Simulation summary

According to GGA-PBEsol, a neutral vacancy on the rhodium sublattice in B2 ScRh (Pm-3m, No. 221) (32-atom cell) (remark: doubtful) has a net spin magnetization integrated over the cell of 0.944 μB.

According to r²SCAN, columbite-type SnO2(001) (7.9 Å film) has an ionization energy of 7.5 eV. When SnO2 (rutile, P42/mnm) is measured, the ionisation energy is 8.5 eV.

According to PBE+D3(BJ), Sn2STe2Se (P2/m, No. 10) (remark: doubtful: the cell and its end members may not have kept one structure) has a Sn2SSe3–Sn2STe3 mixing energy (P2/m endmembers as reference) of 12.08 meV per atom.

At the GGA-PBEsol level, a neutral O vacancy (site 3 of 4) in Na3LiAl4O8 (C2) (32-atom cell, from the pure elements) shows a formation energy of 6.0 eV.

At the GGA-PBEsol level, CoRu (Cmcm, No. 63) shows a formation enthalpy of 0.1 eV/atom.

According to r²SCAN, AgInTeSe (Pmm2, No. 25) has an atomic volume of 31 A^3/atom.

At the GGA-PBEsol level, RuNiSi2 (P2_1, No. 4) shows a formation enthalpy of -0.7 eV/atom.

At the GGA-PBE level, ZnFeTe2 (P-3m1, No. 164) shows an atomic volume of 21 A^3/atom.